Computed values

At the HSE06 level, orthorhombic Li3CuI4 in Amm2, No. 38 shows a calculated band gap of 3.79 eV.
According to PBEsol, tetragonal FePdSb in P4/nmm, No. 129 (spiral order, spins rotating in 90° steps) has a calculated band gap of 0.00 eV.
At the HSEsol level, hexagonal Sc2PtPdGa2 in P-6m2, No. 187 (in the Ti2PtPdGa2 lattice) shows a calculated band gap of 0.00 eV.
According to PBEsol, cubic Cs2NbI6 in Fm-3m, No. 225 (biaxially strained by +2.4% in the (110) plane, cell otherwise fixed) (remark: doubtful: a missing or small moment may come from starting with too little spin, or none) has a calculated band gap of 0.00 eV.
At the LDA level, tetragonal Ag2CuNTe4 in I-4, No. 82 shows a calculated band gap of 0.00 eV.
According to PBEsol, triclinic TeSe3O in P1, No. 1 has a calculated band gap of 1.03 eV.
At the PBEsol level, TaNb2MoC4 in Cm (+3.6% shear strain between [100] and [010]) shows a calculated band gap of 0.00 eV.
According to HSE06, InGaAl4Sb4P2 in Cm has a calculated band gap of 0.78 eV.
According to HSE06, K4Cu2PSb in Amm2 has a calculated band gap of 1.82 eV.
At the PBEsol0 level, monoclinic K3MgZn2P3O12 in C2, No. 5 (in the K3MgZn2As3O12 lattice) shows a calculated band gap of 6.56 eV.
At the rev-vdW-DF2 level, monoclinic SnGeSe4 in C2/m, No. 12 (in the SnPtSe4 lattice) (remark: doubtful: two programs disagree under rev-vdW-DF2) shows a calculated band gap of 0.00 eV.
According to r2SCAN, cubic TiGa7 in Fm-3m, No. 225 (+0.5% (001) biaxial strain) has a calculated band gap of 0.00 eV.
According to r²SCAN+D3(BJ), triclinic C12H12N2Te2 in P-1, No. 2 (-1.2% strain applied along the [001] axis) has a calculated band gap of 1.58 eV.
According to DD-PBE0, TeBiCl in P3m1 has a calculated band gap of 1.86 eV. As measured, TeBiCl (polar hexagonal layered, P63mc) has a band gap of 0.7 eV (optical spectroscopy).
At the PBEsol level, tetragonal Ge9Sn in I-4, No. 82 shows a calculated band gap of 0.00 eV. In experiments on Ge0.9Sn0.1 (alloy, Fd-3m), the smallest direct gap is 0.53 eV (film, 59 nm, 82 K, photovoltage spectroscopy).
At the r2SCAN level, trigonal Ce2HfO6 in P-3m1, No. 164 shows a calculated band gap of 1.87 eV.